When AgAlSSe (I2$_{1}$2$_{1}$2$_{1}$, #24) is calculated with DFT (PBEsol) (remark: without LO-TO splitting), the maximum zone-center phonon frequency (no LO-TO splitting) is 420 1/cm.
When LaNiPdAs$_{2}$ (I-4m2, #119) is calculated with DFT (PBEsol), the lattice parameter along the a axis is 4.198 Å, the unit-cell parameter c is 10.18 Å, the density is 8.403 g/cc, the average distance from each atom to its closest neighbor is 2.604 Å, the minimum first-shell coordination distance d$_{min}$ of Pd is 2.447 Å and the largest Pd–ligand distance in the first coordination shell is 2.447 Å.
When HfAgZn$_{2}$ (Fm-3m, #225) is calculated with r2SCAN+SOC, the density of electronic states g(E) within roughly 0.2 eV on either side of the Fermi level is 0.438 states/eV per atom and the average electron speed at the Fermi level is 5.464 10⁵ m/s.
When Al$_{3}$GaS$_{4}$Se$_{2}$ (Cm, #8) is calculated with SevenNet-0 (machine-learned potential), the average volume per atom is 26 Å3/atom.
When Zn$_{2}$SnO$_{4}$ (I-42d, #122) is calculated with DFT (r2SCAN), the average volume per atom is 13 Å3/atom.
When HP1-SiS$_{2}$ is calculated with HSE06+D3 (remark: without LO-TO splitting), the maximum zone-center phonon frequency (no LO-TO splitting) is 617 1/cm. In experiments on SiS2 (bulk chain structure of edge-sharing tetrahedra, Ibam), the highest zone-centre phonon is 630 cm⁻¹ (Raman).
When Pt$_{10}$CuNi (Imm2, #44) is calculated with DFT (PBEsol), the density is 19.75 g/cc, the average distance from each atom to its closest neighbor is 2.703 Å, the lattice parameter along the a axis is 8.149 Å, the length of lattice vector b is 9.111 Å, the unit-cell parameter c is 4.696 Å and the mean separation ⟨d⟩ between nickel and its 12 closest neighbors is 2.733 Å.
When Cd$_{2}$Ge (Fm-3m, #225) is calculated with hybrid DFT (HSE06), the calculated band gap E$_{g}$ is 0.0 eV.
We ran rVV10 on WTiMo2Te8 (Pmm2) and found that its average volume per atom is 27 Å3/atom.
When Au$_{5}$In (C2/m, #12) is calculated with PET-OMat-S (machine-learned potential), the formation energy from the elements is -0.1 eV atom⁻¹.
When GaP$_{2}$ (Pa-3, #205) is calculated with hybrid DFT (HSE06), the average volume per atom is 18 Å3/atom.
We ran HSE06+D3(BJ) on Ga$_{2}$SeS (P3m1, #156) and found that its calculated direct gap E$_{g}$,dir is 2.204 eV.